Calculations on B1 calcium monosulfide ((001) in-plane biaxial strain of -0.75%) with PBE+D3 yield a volume of 23 Å³/atom. In experiments on unstrained CaS (Fm-3m), the volume is 23.03 Å³/atom (diffraction).

Calculations on FeAu₇ (I4/mmm, tetragonal) with EAM (force field) yield a volume of 16 Å³/atom.

Calculations on BAlN₂ (P3m1, trigonal) with GGA-PBE yield a volume of 8 Å³/atom.

Calculations on ZnMnTe₂ (Pmmm, orthorhombic) ((010) in-plane biaxial strain of +2.25%) with LDA yield a volume of 22 Å³/atom.

With vdW-DF, we obtain for Ni₂InSb (Pmm2, orthorhombic) (4 GPa) a volume of 17 Å³/atom.

Calculations on B2 ruthenium monoaluminide ((111) in-plane biaxial strain of +2%) with GGA-PBEsol yield a volume of 14 Å³/atom. Experimentally, unstrained RuAl (Pm-3m) has a volume of 13.39 Å³/atom (diffraction).

Calculations on LaNi₄Zn (P6̄m2, hexagonal) with MACE-MPA-0 (machine-learned potential) yield a volume of 15 Å³/atom.

With MACE-MPA-0 (machine-learned potential), we obtain for niobium(III) nitride (I4₁md, tetragonal) a volume of 11 Å³/atom. As measured, NbN (Fm-3m) has a volume of 10.52 Å³/atom (diffraction).

Calculations on Y₂ScInN₄ (R3m, rhombohedral) ((112̄0) in-plane biaxial strain of +1.2%) with PET-MAD-S 1.6+D3(BJ) (machine-learned potential) yield a volume of 13 Å³/atom.

With GGA-PBE, we obtain for In₂GaSb₃ (P3m1, trigonal) a volume of 34 Å³/atom.

With GGA-PBEsol, we obtain for W6Mo (Fmmm) (+1% biaxial strain in the (010) plane) a volume of 16 Å³/atom.

With r²SCAN+rVV10, we obtain for ordered Sn₀.₅Si₀.₅C (P4̄m2, tetragonal) a volume of 13 Å³/atom.

Calculations on Ti₂V₂Si₃Pd (Pm, monoclinic) (+2% uniaxial deformation along [001]) with GGA-PBE yield a volume of 15 Å³/atom.

With GGA-PBE, we obtain for tungsten mononitride (P6₃mc, hexagonal) a volume of 10 Å³/atom. In the lab, WN (P-6m2) shows a volume of 10.23 Å³/atom (diffraction).

With PBE+D3(BJ), we obtain for NbReS2Se2 (R3m) a volume of 19 Å³/atom.

Calculations on NbRu2Al (Fm-3m) (at 4.5 GPa) with RPBE yield a volume of 15 Å³/atom. As measured, NbRu2Al (Fm-3m) at ambient pressure has a volume of 14.43 Å³/atom (diffraction).